crystal, space group, system, theory, remark, result, measured
SrHI3O9, P21/c, -, PBE0, -, theoretical bandgap 5.48 eV, -
Nb4AlC3, P63/mmc, -, PBE, -, C33 345 GPa; C44 160 GPa; C66 151 GPa, -
honeycomb Li2IrO3, -, -, RPBE, -, spin magnetic moment μS on the iridium atom 0.00 μB, "ordered moment = 0.4 μB (for Ir, 5.9 K, neutron powder diffraction)"
Ca(OH)2, P-3m1, -, revPBE+D3, -, C33 56.0 GPa; C44 16.7 GPa; C66 36.2 GPa, "C33 = 33.6 GPa (single crystal, Brillouin scattering), C44 = 12 GPa (single crystal, Brillouin scattering), C66 = 35 GPa (portlandite, single crystal, Brillouin spectroscopy)"
paratellurite (TeO2), -, -, RPBE, -, a 5.195 Å; c lattice constant 7.963 Å, "a = 4.79 Å (α (paratellurite), single crystal)"
Ni4B3, Pnma, -, revPBE, -, a 12.026 Å; cell length b 3.013 Å; c lattice constant 6.617 Å, "a = 11.954, b = 2.982, c = 6.568 Å (diffraction, on the paper's own axes)"
rock-salt SmTe, -, 4f electrons in the valence, r2SCAN0, -, magnetic moment 3.00 Bohr magnetons per atom, -
Sr2Si5N8, Pmn21, -, RPBE, -, atomic volume 12.7 Å^3/atom, -
Tl3CuNb2Se12, P21/c, -, PBEsol, -, a 9.536 Å; cell length b 13.187 Å; c lattice constant 16.724 Å; beta 118.16 degrees, -
beta-K2SO4-type Tl2SeO4, -, -, HSE06, it relaxed far from the starting structure, theoretical bandgap 4.72 eV, -
galena (PbS), Fm-3m, on the r2SCAN+rVV10 structure, RPA, -, cohesive energy (Ec) 3.51 eV atom⁻¹, cohesive energy = 570 kJ/mol (heats of formation)
CoCO3, R-3c, -, vdW-DF-cx, -, bulk modulus B 131 GPa, bulk modulus = 125 GPa
Ti3AlC2 MAX phase, -, -, revPBE+D3, without LO-TO splitting, ω_max(Γ) 691 cm⁻¹, highest zone-centre phonon = 663 cm⁻¹ (by Raman scattering)
TmFeO3, Pnma, -, r2SCAN, in its own antiferromagnetic order; 4f moments left out, magnetic moment 0.00 Bohr magnetons per atom, -
Eu, Im-3m, -, PBE, -, bulk modulus B 14 GPa, "Eu (bcc, Im-3m): bulk modulus = 8.3 GPa (300 K)"
layered LiVO2, -, -, r2SCAN, -, spin magnetic moment μS on the vanadium atom 1.41 μB, -